Computed values

| Crystal | Space group | Case | Method | Result | experiment |
|---|---|---|---|---|---|
| 3R-gallium selenide | - | - | r²SCAN | calculated band gap 1.59 eV | band gap = 2.0 eV |
| Ir5Lu6Li25 | P4/mmm, #123 | - | r²SCAN | volume 20.6 Å³ per atom | - |
| ZnCaPCl | P63mc, #186 | - | HSE06 | calculated least direct gap 3.17 eV | - |
| Hf2BaSe4 | C2/m, #12 | - | r2SCAN+rVV10 | net magnetic moment 0.00 μB per atom | - |
| brannerite-type MgV2O6 | C2/m | - | r2SCAN+rVV10 | volume 10.9 Å³ per atom | volume = 11.28 Å³/atom (diffraction) |
| Sn2P2Se6 (tin selenohypodiphosphate) | P21/c, #14 | - | r2SCAN+rVV10 | formation energy -0.29 eV per atom | - |
| Cu4MgCa | F-43m, #216 | - | r²SCAN | formation energy -0.12 eV per atom | - |
| ScAgS2 | Pnma, #62 | - | r2SCAN with independent particles and HSE06's gap, at long wavelengths | long-wave birefringence by independent particles 0.086; long-wave refractive index by independent particles 2.69 | - |
| LiBiTe2 | R-3m | - | r²SCAN | density 6.53 g/cm³; energy above competing phases 14 meV/atom; cohesive energy 2.70 eV/atom | - |
| CuInSnTe4 | I-4 | - | HSE06 | calculated least direct gap 1.01 eV | - |
| LiSi2P5 | C2/m, #12 | - | r2SCAN+rVV10 | energy above competing phases 58 meV/atom; cohesive energy 3.87 eV/atom | - |
| Rb2H | R-3m, #166 | - | r2SCAN+rVV10 | least plasma energy over polarisations 0.74 eV; share of sunlight that a flat surface absorbs 64 %; plasmonic quality −ε1/ε2 at 1064 nm 0.00; reflectance at 1064 nm 65 %; transmittance of daylight through a film 10 nm thick 87 %; contrast of the reflectance between polarisations at 1064 nm 48 points | - |
| ScLiSe2 | R-3m, #166 | - | an optimally tuned hybrid with spin-orbit coupling | calculated band gap 2.27 eV | - |
| VO2F | Cc | - | HSE06 | calculated band gap 2.92 eV | - |
| Cd2BeO3 | Cmc21 | - | HSE06 | formation energy -1.58 eV per atom | - |
| In3AsSe3 | Pmm2 | - | r²SCAN | electronic permittivity by r2SCAN 7.88 | - |
| InBiSe2 | R-3m, #166 | - | r2SCAN+rVV10 | volume 28.1 Å³ per atom | - |
| Ca3Cu2O4Cl2 | I4/mmm | - | r2SCAN, for the best-conducting or the mean polarisation | photon energy at which transitions between bands give an ε2 of 1 for the best-conducting or the mean polarisation 1.53 eV; energy of the lowest plasmon for the best-conducting or the mean polarisation 1.96 eV | - |
| LaOBr (lanthanum oxybromide) | P4/nmm, #129 | - | HSE06 | calculated band gap 5.16 eV | optical gap = 5.35 eV (powder, diffuse reflectance edge) |
| TcF7 | Aea2 | - | r2SCAN+rVV10 with independent particles and HSE06's gap, at long wavelengths | long-wave birefringence by independent particles 0.033; long-wave refractive index by independent particles 1.88 | - |
| AlLiGe2As4 | I-4, #82 | - | r2SCAN+rVV10 | volume 22.5 Å³ per atom | - |
| LiI | Fm-3m | - | r2SCAN+rVV10 | formation energy -1.36 eV per atom | formation enthalpy = -271.1 kJ/mol, or -1.405 eV/atom (NaCl type, 298 K) |
| Tl2Cu | Fm-3m, #225 | non-spin-polarized | r²SCAN | calculated band gap 0.00 eV | - |
| Ti2CdBaO6 | R3, #146 | - | r2SCANh | calculated band gap 3.86 eV | - |
| MgPd6BBi | P4/nmm, #129 | - | r²SCAN | energy above competing phases 27 meV/atom; states at Fermi level 0.57 per eV per atom | - |
| Sn2Pb2Cs2O7 | P-3m1, #164 | - | r2SCAN+rVV10 | density 5.92 g/cm³; energy above competing phases 87 meV/atom; cohesive energy 4.28 eV/atom | - |
| NbCu3Se2S2 | P-42m, #111 | - | r2SCAN+rVV10 | net magnetic moment 0.00 μB per atom | - |
| Na2SnS3 | C2/c | start: r²SCAN | GW (G₀W₀@r2SCAN) | calculated band gap 2.92 eV | - |
| Rb2PtC2 | P-3m1 | - | HSE06 | calculated band gap 1.81 eV | - |
| Li3Ge4Cl11 | C2, #5 | - | HSE06 | calculated least direct gap 3.28 eV | - |
| Y2O2(CN2) | P-3m1 | - | r2SCAN+rVV10 | net magnetic moment 0.00 μB per atom | - |
| ThNiSi | P63/mmc | - | r2SCAN, from the optical spectrum | plasma energy of the free electrons 2.42 eV | - |